First-principles data

## BO2N, free-standing 2D crystal, +0.5% uniaxial strain in its plane, at right angles to a shortest lattice vector
DFT (PBEsol) results
remark: without LO-TO splitting
maximum zone-center phonon frequency (no LO-TO splitting): 1325 cm^-1

## ZrTa2 (space group I4/mmm, no. 139), -1.5% uniaxial strain along [001]
DFT (PBEsol) results
remark: without LO-TO splitting
maximum zone-center phonon frequency (no LO-TO splitting): 181 cm^-1

## ZrSiO4 (space group F-43m), -1.5% biaxial strain in the (110) plane, other dimensions held
DFT-LDA results
remark: without LO-TO splitting
maximum zone-center phonon frequency (no LO-TO splitting): 1109 cm^-1
measured: unstrained ZrSiO4 (zircon, tetragonal, I41/amd): highest zone-centre phonon = 1008 cm⁻¹ (Raman spectroscopy)

## Pb2YNbO6 (space group Fm-3m)
DFT (PBEsol) results
remark: without LO-TO splitting
maximum zone-center phonon frequency (no LO-TO splitting): 837 cm^-1

## Sb2Se2Te, sheet
rev-vdW-DF2 results
remark: without LO-TO splitting
maximum zone-center phonon frequency (no LO-TO splitting): 191 cm^-1

## monoclinic InSe
PET-MAD-S 1.6+D3(BJ) (machine-learned potential) results
remark: doubtful: it relaxed to a cell whose proportions differ from the given one's by over 8%; without LO-TO splitting
maximum zone-center phonon frequency (no LO-TO splitting): 228 cm^-1
measured: InSe (γ (3R), R3m): highest zone-centre phonon = 225 cm⁻¹ (single crystal, A1 nonpolar mode, Raman scattering)

## AlSc4InN6 (space group C2/m, no. 12)
MACE-MPA-0+D3(BJ) (machine-learned potential) results
remark: without LO-TO splitting
maximum zone-center phonon frequency (no LO-TO splitting): 639 cm^-1

## Ge5Si (space group Imm2, no. 44), -0.75% biaxial strain in the (001) plane
PET-OMAD-S (machine-learned potential) results
remark: without LO-TO splitting
maximum zone-center phonon frequency (no LO-TO splitting): 384 cm^-1

## SrPbSn2O6 (space group P4/mmm, no. 123)
DFT (PBEsol) results
remark: without LO-TO splitting
maximum zone-center phonon frequency (no LO-TO splitting): 736 cm^-1

## Hf5CN4 (space group I4/m, no. 87)
PET-OMat-S (machine-learned potential) results
remark: without LO-TO splitting
maximum zone-center phonon frequency (no LO-TO splitting): 606 cm^-1

## delta-WN, at 8 GPa
DFT (PBEsol) results
remark: without LO-TO splitting
maximum zone-center phonon frequency (no LO-TO splitting): 509 cm^-1

## Zn2SSe (space group R3m), +1.6% uniaxial strain along [0001]
DFT (PBEsol) results
remark: without LO-TO splitting
maximum zone-center phonon frequency (no LO-TO splitting): 293 cm^-1